CrNiAs [P-62m], +2.25% shear strain between [11-20] and [1-100] by r2SCAN → N(E) within ~0.2 eV of EF 0.257 states/eV per atom, near-EF spin polarization 5.31 %, largest atomic spin magnetic moment 3.347 μB [observed: unstrained CrNiAs (P-62m): ordered moment = 1.25 μB (powder, for Cr, neutron diffraction)]